{"compound": "Ni4In3Sn2Sb", "space_group": "P3m1", "method": "PBEsol", "density of states N(E) averaged over approximately EF ± 0.2 eV [states/eV per atom]": 0.388}
{"compound": "TiCr2VC2", "space_group": "P63/mmc", "method": "PBEsol", "spin polarization near the Fermi level [%]": 0.27}
{"compound": "cubic antiperovskite Sr3SiO", "space_group": "Pm-3m", "method": "vdW-DF-C09", "Hill shear modulus [GPa]": 43.88, "VRH Young's modulus [GPa]": 104.0, "C11 [GPa]": 117.8, "C12 [GPa]": 23.44, "C44 [GPa]": 41.80, "Poisson's ratio (Voigt–Reuss–Hill average)": 0.184}
{"compound": "CrGaBr2F", "space_group": "P4/mmm", "system": "collinear AFM, moments changing sign from one (001) plane to the next", "method": "HSE06", "highest spin moment of any atom [Bohr magnetons]": 3.674}
{"compound": "CsLiSe", "space_group": "Cmcm", "method": "r2SCAN", "volume per atom [A^3/atom]": 39.0}
{"compound": "BaMoS4", "space_group": "I41/a", "method": "HSE03", "calculated energy gap [eV]": 1.68}
{"compound": "In3AsSb2", "space_group": "P-3m1", "system": "-1.6% [0001] uniaxial strain", "method": "PBEsol", "calculated energy gap [eV]": 0.00}
{"compound": "C3H6N6O5", "space_group": "P21/c", "system": "at 6 GPa", "measured": "C3H6N6O5 (P21/c) at ambient pressure: volume 9.64 Å³/atom (173 K, diffraction)", "method": "rVV10", "volume per atom [A^3/atom]": 8.1}